{"formula": "B3 Cr1 O6", "sg": "#176", "xc": "r2SCAN+U", "average volume per atom [Å^3/atom]": 11}
{"formula": "NiCoF6", "sg": "P-31c", "xc": "r2SCAN+U", "maximum local moment m_max [Bohr magnetons]": 1.72, "spontaneous magnetization [T]": 0.41, "FM stabilisation energy against the most favourable competing order [meV per magnetic atom]": 5.5}
{"formula": "Ba1 Cl3 O3 Tc1", "sg": "#159", "xc": "r2SCAN+rVV10", "enthalpy of formation [eV per atom]": -1.9}
{"formula": "cubic Cs₃Sb", "xc": "the RPA on the volume (on PBEsol's orbitals)", "volume in the random-phase approximation [Å^3/atom]": 46.76}
{"formula": "Mn1 Ni4 P1", "sg": "#31", "xc": "r2SCAN", "average volume per atom [Å^3/atom]": 11}
{"formula": "Cr1 K1 Te2", "sg": "#164", "xc": "r2SCAN+rVV10", "mass density [g/cm^3]": 4.93, "E_hull (compound itself excluded from the hull) [meV per atom]": -47, "cohesive energy per atom [eV per atom]": 3.23}
{"formula": "Co1 Fe1 H2 Mn2 O8", "sg": "#6", "xc": "r2SCAN", "mass density [g/cm^3]": 5.11, "cohesive energy per atom [eV per atom]": 4.68}
{"formula": "Cl3 Cs2 Rb1", "sg": "#123", "xc": "DD-r2SCANH with spin-orbit coupling", "computed band-gap energy [eV]": 8.6}
{"formula": "Cs1 Li1 Sn2", "sg": "#227", "xc": "r2SCAN", "average volume per atom [Å^3/atom]": 38}
{"formula": "Ca1 Cr1 F5", "sg": "#15", "xc": "r2SCAN+U+rVV10", "magnetization M [μB/atom]": 0.0}
{"formula": "As1 Mn2 Na1 Se1", "sg": "#99", "xc": "r2SCAN", "maximum local moment m_max [Bohr magnetons]": 4.00, "spontaneous magnetization [T]": 0.00, "FM stabilisation energy against the most favourable competing order [meV per magnetic atom]": -459.5}
{"formula": "Cs2 Ni1 O3", "sg": "#63", "xc": "r2SCAN+rVV10", "mass density [g/cm^3]": 4.79, "cohesive energy per atom [eV per atom]": 3.77}
{"formula": "Co4 Cu3 Na1 O12", "sg": "#204", "xc": "r2SCAN", "magnetization M [μB/atom]": 0.1}
{"formula": "Ag1 Au1 Te4", "sg": "#13", "xc": "vdW-DF3-opt2", "enthalpy of formation [eV per atom]": -0.1}
{"formula": "Cr1 Cs1 F3", "sg": "#140", "xc": "HSE06", "lowering of the HSE06 energy gap when all spins are set parallel [eV]": 0.73, "FM-state bandgap (HSE06) [eV]": 3.62}
{"formula": "Au1 Ir1 La2", "sg": "#26", "xc": "r2SCAN", "enthalpy of formation [eV per atom]": -0.9}
{"formula": "P2 Ru2 Y1", "sg": "#139", "xc": "PBE", "mass density [g/cm^3]": 7.44, "E_hull (compound itself excluded from the hull) [meV per atom]": -37, "cohesive energy per atom [eV per atom]": 5.98, "D(E_F) [per eV per atom]": 0.40}
{"formula": "filled skutterudite NdFe₄P₁₂", "xc": "PBE", "average volume per atom [Å^3/atom]": 14, "expt.": "volume = 14.00 Å³/atom (diffraction)"}
{"formula": "Mo1 P4 Zr1", "sg": "#8", "xc": "r2SCAN", "average volume per atom [Å^3/atom]": 16}
{"formula": "Ga3 Si1 Zr5", "sg": "#193", "xc": "r2SCAN", "enthalpy of formation [eV per atom]": -0.7}
{"formula": "Cs3 Fe2 O5", "sg": "#5", "xc": "r2SCAN+U", "mass density [g/cm^3]": 4.80, "E_hull (compound itself excluded from the hull) [meV per atom]": 73}
{"formula": "PoO2", "sg": "Fm-3m", "xc": "r2SCAN+rVV10", "computed smallest valence-to-conduction band separation at the same k-point [eV]": 3.41}
{"formula": "β-MgMoO₄", "xc": "r2SCAN+rVV10", "magnetization M [μB/atom]": 0.0}
{"formula": "Na1 Pb4 Rh1", "sg": "#140", "xc": "r2SCAN", "average volume per atom [Å^3/atom]": 27}
{"formula": "Bi1 Cs2 F6 Li1", "sg": "#225", "xc": "r2SCAN+rVV10", "shear modulus G [GPa]": 17, "elastic modulus (E) [GPa]": 46}
{"formula": "Bi1 Cl6 Li1 Pb1", "sg": "#174", "xc": "r2SCAN+rVV10", "average volume per atom [Å^3/atom]": 22}
{"formula": "Ba4 Ga1 Te5", "sg": "#12", "xc": "r2SCAN", "enthalpy of formation [eV per atom]": -1.7}
{"formula": "As1 Co1 Sb1", "sg": "#43", "xc": "PBE", "enthalpy of formation [eV per atom]": -0.3}
{"formula": "Bi3 In2 Li1 Na2", "sg": "#63", "xc": "r2SCAN+rVV10", "enthalpy of formation [eV per atom]": -0.3}
{"formula": "I1 Li2 O7 V1", "sg": "#2", "xc": "r2SCAN+U", "magnetization M [μB/atom]": 0.0}
{"formula": "F7 Ir1 Pd1", "sg": "#74", "xc": "PBE", "average volume per atom [Å^3/atom]": 16}
{"formula": "Br4 Pd1", "sg": "#13", "case": "gap: HSE06, wavelength: 589, thickness: 500", "xc": "an independent-particle absorption spectrum (r2SCAN, shifted to HSE06's gap)", "computed absorption onset offset E_onset − E_g [eV]": 0.29, "polarization anisotropy of the absorption onset [eV]": 0.11, "absorption coefficient at 589 nm [per μm]": 66.69, "photovoltaic efficiency limit for an absorber thickness of 500 nm [%]": 24.2, "refractive index at 589 nm": 3.96, "birefringence at a wavelength of 589 nm": 1.601}